When Hf2Ta3Ge4 in No. 14 is calculated with HSE12, the electronic DOS in a window of about ±0.4 eV centered on the Fermi energy is 0.279 states/eV per atom.
We ran GGA-PBEsol on Li substituting for Cu (5-fold site) in Sr2Cu3InSn4 in P-4m2 (1 in 12) and found that its electronic DOS in a window of about ±0.4 eV centered on the Fermi energy is 0.328 states/eV per atom.
When Ni on the Co site (Ni(Co)) in Rh7Co in No. 225 (1 out of 4) is calculated with vdW-DF (remark: not the ground state), the electronic DOS in a window of about ±0.4 eV centered on the Fermi energy is 1.425 states/eV per atom, the spin polarization ratio near the Fermi energy is -0.02 %, the total spin moment m_s of the cell is 11.52 Bohr magnetons and the largest on-site spin moment is 1.875 Bohr magnetons.
When Hf2TiNbSi8 in C222 is calculated with r²SCAN, the electronic DOS in a window of about ±0.4 eV centered on the Fermi energy is 0.251 states/eV per atom.
We ran LDA on Ta on the Ti site (Ta(Ti)) in TiNiAl5 in No. 160 (1 out of 4) and found that its electronic DOS in a window of about ±0.4 eV centered on the Fermi energy is 0.518 states/eV per atom.
When As on the N site (As(N)) in Hf4InGaN2 in No. 187 (1 out of 8) is calculated with HISS, the electronic DOS in a window of about ±0.4 eV centered on the Fermi energy is 0.265 states/eV per atom.
When MnFeCo2Ni4 in P4mm is calculated with r²SCAN, the electronic DOS in a window of about ±0.4 eV centered on the Fermi energy is 0.713 states/eV per atom, the spin polarization ratio near the Fermi energy is -54.53 % and the largest on-site spin moment is 3.564 Bohr magnetons.
We ran r²SCAN on Ta4Nb2Al7 in No. 160 and found that its electronic DOS in a window of about ±0.4 eV centered on the Fermi energy is 0.570 states/eV per atom and its mixing enthalpy with respect to R-3m Ta6Al7 and R-3m Nb6Al7 is 1.276 meV per atom.
We ran HISS on neutral O in an interstitial position (O(i)) in Ta10Ga6C in No. 162 (cell size N_atoms = 34) and found that its electronic DOS in a window of about ±0.4 eV centered on the Fermi energy is 0.236 states/eV per atom.
We ran HSE on a neutral Ni vacancy in CaIrNi in C2/m (36-atom cell) and found that its electronic DOS in a window of about ±0.4 eV centered on the Fermi energy is 0.461 states/eV per atom.
When a sheet of ZrSnTeS3 is calculated with r²SCAN, the electronic DOS in a window of about ±0.4 eV centered on the Fermi energy is 0.172 states/eV per atom.
When MoCo4 in No. 12 is calculated with r²SCAN, the electronic DOS in a window of about ±0.4 eV centered on the Fermi energy is 0.852 states/eV per atom, the spin polarization ratio near the Fermi energy is -60.98 %, the largest on-site spin moment is 1.567 Bohr magnetons, the ν_VRH is 0.298, the polycrystalline longitudinal sound velocity is 5.352 km s⁻¹ and the transverse elastic wave velocity in the polycrystal is 2.873 km s⁻¹.
When Fe substituting for Ru (site 2 of 3) in BiRu3O6 in R3 (1 in 9) is calculated with GGA-PBEsol, the electronic DOS in a window of about ±0.4 eV centered on the Fermi energy is 0.641 states/eV per atom, the spin polarization ratio near the Fermi energy is -1.38 %, the total spin moment m_s of the cell is 3.578 Bohr magnetons and the largest on-site spin moment is 3.421 Bohr magnetons.
When SrRhAuGa2 in No. 67 is calculated with N12, the electronic DOS in a window of about ±0.4 eV centered on the Fermi energy is 0.401 states/eV per atom.
We ran GGA-PBEsol on triclinic CuWO4 in P-1 (remark: not the ground state) and found that its electronic DOS in a window of about ±0.4 eV centered on the Fermi energy is 0.209 states/eV per atom, its spin polarization ratio near the Fermi energy is -23.85 % and its largest on-site spin moment is 0.607 Bohr magnetons. Experimentally, it has an ordered moment of 0.67 μB (triclinic cuproscheelite, for Cu).
When a neutral vacancy on the vanadium sublattice (v(V)) (next to 6 Mo, 4 Nb and 4 V) in Nb2V5Mo5 in No. 12 (cell size N_atoms = 36) is calculated with r2SCAN+SOC, the electronic DOS in a window of about ±0.4 eV centered on the Fermi energy is 0.952 states/eV per atom.